Calculated properties

According to LDA+U, MgZn2O3 (space group Cmc21) has a mean electron mass of 0.27 m_e.
At the PBEsol level, Ti4Pt3NiGe4 (space group R3m, #160) shows a volume of 16.6 Å³/atom.
At the PBEsol+D3(BJ) level, wurtzite CdSe (space group P63mc) (+3% uniaxial strain along [0001]) shows an energy relative to the unstrained cell of 4.588 meV/atom and a uniaxial stress, positive in tension of 1.867 GPa.
According to PBE, quartz-type GaPO4 (under biaxial strain of +1.2% in the (0001) plane) has a mean electron mass of 0.52 m_e.
At the RPBE level, α-NiS (space group P63/mmc) (-1% biaxial strain in the (0001) plane) shows a computed band gap of 0.00 eV. Experiment gives unstrained NiS (hexagonal NiAs-type, low-temperature phase, P63/mmc) a band gap of 0.15 eV (single crystal, optical reflectivity).
At the PBE level, Sc2PbHfO6 (space group Pmn21) shows a volume of 12.7 Å³/atom.
According to rigid-ion Morse (force field), SrMgTi2O6 (space group I-42m, #121) has a lowest optical phonon at the zone centre (negative if imaginary) of -103.7 cm⁻¹.
According to r2SCAN+D3(BJ), wurtzite AlAs (space group P63mc) has a volume of 22.6 Å³/atom. Experimentally, AlAs (F-43m) has a volume of 22.67 Å³/atom (diffraction).
According to PBE, CoPd2NiGe4 (space group Pm) (at 3 GPa) has a density of states within about 0.2 eV of the Fermi level of 0.306 states/eV per atom.
At the PBE level, VTaSi4 (space group Amm2, #38) shows a density of states within about 0.2 eV of the Fermi level of 0.552 states/eV per atom.
At the PBEsol level, NaMnH3 (space group Pm-3m, #221) (under biaxial strain of +0.75% in the (111) plane) (remark: not the ground state) shows a lattice constant a of 3.706 Å, a density of 2.641 g/cm³, a mean distance to the nearest neighbour of 2.005 Å, a shortest distance from H to its first shell of neighbours of 1.853 Å, a longest distance from H to its first shell of neighbours of 1.853 Å and a strain normal to the (111) plane of -0.421 %.
At the vdW-DF2 level, PbSnS2 (space group P2_1/m, #11) shows a volume of 29.4 Å³/atom.
At the PBE level, W (space group Im-3m) shows a volume of 16.2 Å³/atom. Experimentally, it has a volume of 15.85 Å³/atom (298 K, diffraction).
At the PBEsol level, SnGeSiSe6 (space group P2, #3) shows a mean electron mass of 0.08 m_e.
According to PBE, TlBr (space group F-43m, #216) (with the lattice vectors of TlCl) (remark: without LO-TO splitting) has a top optical phonon of 91 cm-1. Experiment gives unstrained TlBr (Pm-3m) a zone-centre TO phonon of 43 cm⁻¹ (infrared reflectivity oscillator fit).
According to PBE, SiSn (space group P-6m2, #187) has a bulk modulus of 55 GPa.
According to r2SCAN, Li2FeTe2 (space group P-4m2, #115) (alternating spin-up and spin-down (100) planes) (remark: doubtful: it includes the strain energy of another functional's geometry) has an energy relative to the ferromagnetic start of -65.62 meV per Fe atom.
At the AM05 level, ZrTi3O8 (space group Pm) (+2% uniaxial strain along [100]) shows a computed smallest direct gap of 3.068 eV.
According to SevenNet-l3i5 (machine-learned potential), WGeSi (space group I4mm, #107) has an energy of formation of -0.15 eV/atom.
According to PBEsol, alpha-Sn (space group Fd-3m, #227) (remark: doubtful) has a density of 5.683 g/cm³. When Sn (Fd-3m) is measured, the density is 5.76 g/cm³ (grey, 298 K).
At the PBE+D3(BJ) level, SnSSe (space group P3m1, #156) (with the lattice vectors of GeSSe) shows a bulk modulus of 73 GPa.
According to GFN1-xTB (tight binding), B6N5As (space group R32) (remark: without LO-TO splitting) has a top optical phonon of 1384 cm-1.
At the r2SCAN level, Pb2HfZrO6 (space group P4/mmm, #123) (with the lattice vectors of Pb2HfTiO6) shows a hole mass (harmonic mean over directions) of 0.447 m_e.
According to PBE, SiZr3O8 (space group Pmm2, #25) has an energy of formation of -3.00 eV/atom.